| crystal | space group | case | functional | remark | result | observed |
|---|---|---|---|---|---|---|
| tetragonal PbTiO3 | P4mm | -1% biaxial strain in the (001) plane | r²SCAN | - | computed smallest direct gap 3.343 eV | - |
| W7Co | Im-3m | - | GGA-PBE | - | magnetic moment per atom 0.22 μ_B/atom | - |
| LaLuAl$_{2}$O$_{6}$ | #121 | under biaxial strain of +2.4% in the (100) plane | PET-OMat-S (machine-learned potential) | - | atomic volume 10.9 A^3/atom | - |
| bcc Hf | - | - | r²SCAN | doubtful: the cell is unstable against strain in DFT | elastic constant C$_{11}$ 75.61 GPa; elastic constant C$_{12}$ 119.3 GPa; elastic constant C$_{44}$ 61.74 GPa | - |
| corundum-type V$_{2}$O$_{3}$ | - | uniaxially strained by +3% along [0001] | PET-OMat-S (machine-learned potential) | - | atomic volume 10.8 A^3/atom | unstrained V2O3 (R-3c): volume 9.91 Å³/atom (diffraction) |
| CdZnTe$_{2}$ | #160 | under biaxial strain of -3.6% in the (0001) plane | HSE06@PBE | - | computed smallest direct gap 1.303 eV | - |
| RuV2NbO8 | Cm | +2.25% uniaxial strain along [001], other dimensions held | GGA-PBE | - | N(E) within ~0.4 eV of E$_{F}$ 0.326 states/eV per atom; DOS spin polarization near E$_{F}$ 51.94 %; largest single-site spin moment (m$_{max}$) 0.846 μ_B | - |
| AlBiFe2O6 | R3 | - | r²SCAN+rVV10 | doubtful: it includes the strain energy of another functional's geometry | formation energy from the elements -1.86 eV/atom | - |
| Ti$_{2}$Mn$_{2}$CdGe$_{7}$ | #119 | - | GGA-PBE | - | atomic volume 16.6 A^3/atom | - |
| TiSiO$_{4}$ | #109 | - | GLLB-SC | - | computed bandgap 3.73 eV | - |
| PtNiCu | #156 | - | GGA-PBEsol | - | atomic volume 12.6 A^3/atom | - |
| SrO | #129 | - | rev-vdW-DF2 | without LO-TO splitting | top zone-centre optical mode 375 1/cm | SrO (Fm-3m): highest zone-centre phonon 224 cm⁻¹ |
| PbCdO$_{2}$ | #99 | - | rev-vdW-DF2 | - | density 8.185 g cm⁻³; average nearest-neighbour interatomic distance 2.266 Å; unit-cell parameter a 4.263 Å; length of lattice vector c 3.926 Å; mean distance between the cadmium site and the 4 closest atoms 2.219 Å | - |
| VAl$_{3}$O$_{6}$ | #146 | -3% equibiaxial strain in (0001), other strain components zero | GGA-PBEsol | - | largest single-site spin moment (m$_{max}$) 1.804 μ_B | - |
| InGaS$_{2}$ | #186 | at the lattice parameters of InGaSe$_{2}$ | PBE+D3(BJ) | - | lowest optical-branch frequency at the BZ center (negative for an imaginary mode) 14.73 1/cm | - |
| Nb$_{2}$Se$_{3}$ | #11 | uniaxially strained by +1.2% along [100] | GGA-PBE | - | unit-cell parameter a 6.721 Å; length of lattice vector b 3.435 Å; length of lattice vector c 9.271 Å; density 6.769 g cm⁻³; average nearest-neighbour interatomic distance 2.588 Å; smallest first-neighbour distance of selenium 2.530 Å | Nb2Se3 (P21/m): a = 6.503, b = 3.434, c = 9.215 Å (diffraction, on the paper's own axes); unstrained Nb2Se3 (Mo2S3 type, P21/m): density 7.012 g/cm³ (X-ray density, X-ray diffraction) |
| cubic perovskite KMnF$_{3}$ | #221 | under biaxial strain of -1% in the (001) plane | GGA-PBEsol | - | magnetic moment per atom 0.00 μ_B/atom | - |
| Ga$_{3}$AlN$_{4}$ | #115 | - | PET-OMAD-S (machine-learned potential) | without LO-TO splitting | top zone-centre optical mode 744 1/cm | - |
| KMgNiO6I | P312 | +3.6% biaxial strain in the (0001) plane | r²SCAN | - | strain perpendicular to the (0001) plane -0.688 % | - |
| NaSbSe$_{2}$ | #166 | - | SevenNet-0 (machine-learned potential) | - | atomic volume 26.6 A^3/atom | - |
| Li$_{2}$SbNbO$_{6}$ | #123 | - | GGA-PBEsol | - | density 4.493 g cm⁻³; average nearest-neighbour interatomic distance 2.115 Å; unit-cell parameter a 3.921 Å; length of lattice vector c 7.801 Å; mean distance between the lithium site and the 12 closest atoms 2.768 Å | - |
| K$_{3}$LiO$_{2}$ | #224 | - | r²SCAN+rVV10 | - | conduction-band effective mass 0.44 m0 | - |
| TaNbSb$_{2}$ | #44 | - | GGA-PBEsol | - | lowest optical-branch frequency at the BZ center (negative for an imaginary mode) 105.2 1/cm | - |
| paraelectric LiNbO$_{3}$ | #167 | under biaxial strain of +1.5% in the (0001) plane | PET-OMAD-S (machine-learned potential) | - | elastic strain energy 3.696 meV per atom; avg. in-plane stress (+ = tension) 3.651 GPa | - |
| Al$_{3}$GaS$_{6}$ | #146 | uniaxially strained by +1.5% along [0001] | GGA-PBE | - | elastic strain energy 1.834 meV per atom; uniaxial stress (tension positive) 2.202 GPa | - |
| MgZrTiO5 | Amm2 | - | SCAN | - | computed smallest direct gap 3.561 eV | - |
| RhAgCuAl | #216 | - | MS2 | - | atomic volume 13.9 A^3/atom | - |
| CuAlI4 | - | sheet, +1% biaxial strain in its plane | GGA-PBE | - | EA 4.23 eV | - |
| LiOsO$_{3}$ | #167 | under biaxial strain of +1.5% in the (0001) plane | r²SCAN | - | computed bandgap 0.00 eV | - |
| Ti2WCN2 | P3m1 | - | MS2 | - | N(E) within ~0.2 eV of E$_{F}$ 0.430 states/eV per atom | - |
| Ga$_{4}$Se$_{3}$S | #156 | - | r²SCAN+D3(BJ) | - | formation energy from the elements -0.71 eV/atom | - |
| Ag3Cu2Cl5 | C2/m | -3% biaxial strain in the (010) plane | SevenNet-l3i5 (machine-learned potential) | - | elastic strain energy 3.626 meV per atom; avg. in-plane stress (+ = tension) -0.868 GPa | - |